crystal; space group; system; measured; theory; result
MnO2; I4/m; transition: Néel; MnO2 (phase not stated): Curie-Weiss temperature -480 K; r²SCAN+U fit to orders; "Curie-Weiss temperature from energy mapping -12 K; spin-wave bandwidth (total-energy mapping method) 34 meV; magnon velocity from energy mapping 5.2 km s⁻¹"
KNiCrF6; F-43m; transition: Curie; -; r²SCAN fit to orders; "Curie-Weiss temperature from energy mapping 164 K; spin-wave bandwidth (total-energy mapping method) 77 meV; spin stiffness D (fit to magnetic orderings) 78 meV Å²"
rock salt NiO; -; transition: Néel; Curie-Weiss temperature -1310 K, highest magnon energy 117 meV (roughly, at 78 K, by inelastic neutron scattering, on a crystal with four domains); r²SCAN+U fit to orders; "Curie-Weiss temperature from energy mapping -412 K; spin-wave bandwidth (total-energy mapping method) 123 meV; magnon velocity from energy mapping 42.0 km s⁻¹"
CoS; F-43m; transition: Néel; CoS (P63/mmc): Curie-Weiss temperature -632 K; r²SCAN fit to orders; Curie-Weiss temperature from energy mapping -1103 K
K2FeVBr6; P21/c; transition: Curie; -; r²SCAN+U fit to orders; "Curie-Weiss temperature from energy mapping 28 K; spin-wave bandwidth (total-energy mapping method) 9 meV; spin stiffness D (fit to magnetic orderings) 20 meV Å²"
Fe2O(PO4); C2/c; transition: Néel; -; r²SCAN+U fit to orders; Curie-Weiss temperature from energy mapping 138 K
MnBr2; P-3m1; -; Curie-Weiss temperature -2 K (fit 70-180 K); r²SCAN+U+rVV10 fit to orders; Curie-Weiss temperature from energy mapping 6 K
NaMnCrO4; Imma; transition: Curie; -; r²SCAN+U fit to orders; "Curie-Weiss temperature from energy mapping 168 K; spin-wave bandwidth (total-energy mapping method) 54 meV; spin stiffness D (fit to magnetic orderings) 30 meV Å²"
defect chalcopyrite MnGa2Se4; -; transition: Néel; Curie-Weiss temperature -23 K (give or take 2, by magnetic susceptibility, on a powder); r²SCAN fit to orders; Curie-Weiss temperature from energy mapping -40 K
Gd4O5F2; R-3m; transition: Néel; -; r²SCAN fit to orders; Curie-Weiss temperature from energy mapping -20 K
RbCr2Cl5; Cmmm; transition: Néel; -; r²SCAN+U+rVV10 fit to orders; "Curie-Weiss temperature from energy mapping -255 K; spin-wave bandwidth (total-energy mapping method) 31 meV; magnon velocity from energy mapping 14.6 km s⁻¹"
La2CoMnO6; P21/c; transition: Curie; -; r²SCAN+U fit to orders; "Curie-Weiss temperature from energy mapping 378 K; spin-wave bandwidth (total-energy mapping method) 134 meV; spin stiffness D (fit to magnetic orderings) 161 meV Å²"